Computed values

Within SevenNet-0+D3(BJ) (machine-learned potential), magnesium monosulfide (MgS) (space group F-43m) (uniaxially strained by +1.5% along [111]) is found to have a volume of 22 Å³ per atom. Experiment gives unstrained MgS (Fm-3m) a volume of 17.61 Å³/atom (diffraction).